Within DFT (r2SCAN), trigonal Ti<sub>6</sub>CsO<sub>6</sub>N<sub>3</sub> (P-31m) is found to have a calculated E<sub>g</sub> of 0.0 eV.
orthorhombic InLi<sub>2</sub>BS<sub>3</sub> (Pnma) was studied in r2SCAN+rVV10, where its average volume per atom equals 19 Å3/atom.
tetragonal V<sub>6</sub>Y<sub>5</sub>SrO<sub>24</sub> (I-4m2) was studied in r2SCAN+U, where its G equals 42 GPa and its elastic modulus equals 113 GPa.
trigonal Zn<sub>4</sub>Sb<sub>2</sub>O<sub>9</sub> (P-3c1) (carriers: electrons) was studied in hybrid DFT (HSE06), where its smallest HSE06 direct gap between the first and second conduction bands near the band edge (up to 5 eV) equals 1.29 eV.
Within DFT (r2SCAN), Hf2GeTe2 (R-3m) is found to have a G of 22 GPa and an elastic modulus of 55 GPa.
a rhombohedral Ti<sub>2</sub>HfPdS<sub>6</sub>(2-1-16) slab (R-3) was studied in DFT (r2SCAN), where its surface energy per unit area equals 0.4 J m⁻².
Within the study of doping limits (r2SCAN+rVV10, against HSE06's band edges), rhombohedral GaCdSbTe (R3m) is found to have an E<sub>C</sub> − E<sub>F</sub> at the n-type doping limit of -0.37 eV and an E<sub>pin</sub>(p-type) − E<sub>VBM</sub> of -0.05 eV.
Within DFT (r2SCAN), orthorhombic SnCuNaTeSe (Pnma) is found to have a heat of formation of -0.5 eV/atom.
Within r2SCAN+rVV10, hexagonal BaTe (P6<sub>3</sub>/mmc) is found to have an average volume per atom of 43 Å3/atom. Measurements on BaTe (Fm-3m) find a volume of 42.62 Å³/atom (diffraction).
a tetragonal Ga<sub>6</sub>PtLa(101) slab (P4/mmm) was studied in DFT (r2SCAN), where its WF equals 3.6 eV.
a scheelite-type LaAsO<sub>4</sub>(114) slab was studied in DFT (r2SCAN), where its surface energy per unit area equals 1.0 J m⁻².
an orthorhombic TiMnN<sub>2</sub>(010) slab (Pna2<sub>1</sub>) (slab: large) was studied in the study of adsorption in HSE06+D4 (starting from r2SCAN's structures), where its energy of adsorption of hydrogen from D4-corrected HSE06 equals -0.79 eV.
orthorhombic NbTlB<sub>2</sub>O<sub>6</sub> (Pna2<sub>1</sub>) was studied in DFT (r2SCAN), where its magnetic moment equals 0.0 μB per atom.
Within band alignment in G0W0 (on r2SCAN's bands), an orthorhombic Ta<sub>2</sub>Ba<sub>4</sub>K<sub>3</sub>Cs<sub>3</sub>O<sub>12</sub>(103) slab (F222) is found to have an ionisation potential of the most stable crystal face from one-shot GW of 3.68 eV and an E<sub>vac</sub> − E<sub>CBM</sub> (G_0W_0) of -0.46 eV.
langasite-type HfGa<sub>5</sub>La<sub>3</sub>O<sub>14</sub> was studied in DFT (r2SCAN), where its average volume per atom equals 13 Å3/atom.
Within DFT (r2SCAN), monoclinic VCr<sub>2</sub>BO<sub>6</sub> (P2<sub>1</sub>/c) is found to have a magnetic moment of 0.0 μB per atom.